Computed values

formula & symmetry & case & functional & result & observed \\
\hline
pyrite-type PdSb2 & - & - & SevenNet-0 (machine-learned potential) & atomic volume 23.7 Å3/atom & volume = 22.45 Å³/atom (diffraction) \\
In3Al4GaAs8 & #38 & - & LDA & atomic volume 24.0 Å3/atom & - \\
InN & #216 & - & PET-OMAD-S (machine-learned potential) & K_0 130 GPa & InN (wurtzite, P63mc): bulk modulus = 139 GPa (X-ray) \\
Ba4ZrO6 & R-3c & - & PBEsol & calculated density 6.167 g/cm3; average nearest-neighbour interatomic distance 2.358 Å; cell parameter a 10.34 Å; unit cell dimension c 12.86 Å; Zr–neighbour distance averaged over the 6 closest atoms 2.130 Å & - \\
HgTe & #216 & (110) surface, thickness t = 11.7 Å & HSE06 & electron affinity 4.44 eV & HgTe (F-43m): electron affinity = 5.5 eV \\
In3PSb2 & #44 & (010) surface, thickness t = 13.4 Å & HSE06+D3(BJ) & valence band maximum below the vacuum level 4.94 eV & - \\
Be4TeSe3 & #215 & - & PBEsol & static dielectric constant κ 8.1 & - \\
anti-CdI2-type Ta2C & - & C-site O (O(C)), 1 in every 9 substituted & r2SCAN & cell parameter a 3.112 Å; unit cell dimension c 4.936 Å; average distance from the dopant site to its 6 nearest neighbors 2.242 Å; volume change per atom -0.288 % & - \\